{"compound": "monoclinic C10H5F5Fe", "space_group": "P2_1/m", "method": "HSE06+D3", "computed direct gap E_g,dir [eV]": 4.754}
{"compound": "rhombohedral Al7As3Sb4", "space_group": "R3m", "method": "DFT-LDA", "computed direct gap E_g,dir [eV]": 0.422}
{"compound": "InGaCdO4", "space_group": "R3m", "system": "on the lattice of InGaZnO4", "method": "r2SCAN+D3(BJ)", "computed direct gap E_g,dir [eV]": 1.651}
{"compound": "monoclinic C2H4P4", "space_group": "Cc", "method": "r2SCAN+D3(BJ)-ATM", "computed direct gap E_g,dir [eV]": 2.334}
{"compound": "K2TaNbO6", "space_group": "Cm", "method": "r2SCAN meta-GGA", "computed direct gap E_g,dir [eV]": 2.826}
{"compound": "triclinic C3H7PO2", "space_group": "P-1", "system": "P = 1 GPa", "method": "HSE06+D3", "computed direct gap E_g,dir [eV]": 5.555, "m_h* (harmonic average over directions) [m0]": 2.169}
{"compound": "trigonal ZnGeF6", "space_group": "P-31c", "method": "DFT-LDA", "computed direct gap E_g,dir [eV]": 4.313}
{"compound": "tetragonal Pb4SnSe3Te2", "space_group": "I4mm", "system": "+2% (001) biaxial strain, out-of-plane dimension fixed", "method": "r2SCAN meta-GGA", "computed direct gap E_g,dir [eV]": 0.698}
{"compound": "triclinic C14H12O8S4", "space_group": "P-1", "system": "uniaxial strain ε = +2.4% along [100]", "method": "M06-2X", "computed direct gap E_g,dir [eV]": 4.072}
{"compound": "monoclinic HfO2", "space_group": "P21/c", "method": "HSE06@PBE", "computed direct gap E_g,dir [eV]": 5.970, "measured": "smallest direct gap 5.61 eV (monoclinic, powder, 300 K, diffuse reflectance)"}
{"compound": "trigonal Ga6Al2Se5S3", "space_group": "P3m1", "system": "P = 2 GPa", "method": "GW (G0W0 from r2SCAN)", "computed direct gap E_g,dir [eV]": 2.737}
{"compound": "rhombohedral MgAgCl3", "space_group": "R-3", "method": "vdW-DF-cx", "computed direct gap E_g,dir [eV]": 3.224}
{"compound": "In4B3P7", "space_group": "Imm2", "method": "PBE0", "computed direct gap E_g,dir [eV]": 1.846}
{"compound": "triclinic ZnPb4S4Se", "space_group": "P1", "method": "B1WC", "computed direct gap E_g,dir [eV]": 1.751}
{"compound": "monoclinic ZnCd4Se2Te3", "space_group": "Cm", "method": "PBE0", "computed direct gap E_g,dir [eV]": 1.836}
{"compound": "CdSiP2 chalcopyrite", "system": "[110] axis strained by -2.4%, remaining dimensions unchanged", "method": "HSE06 hybrid DFT", "computed direct gap E_g,dir [eV]": 1.992, "m_h* (harmonic average over directions) [m0]": 0.310, "elastic strain energy [meV per atom]": 5.896, "σ (uniaxial, tension positive) [GPa]": -3.769, "measured": "unstrained CdSiP2 (chalcopyrite, I-42d): smallest direct gap 2.71 eV (90 K, thermoreflectance), hole mass 0.7 m_e"}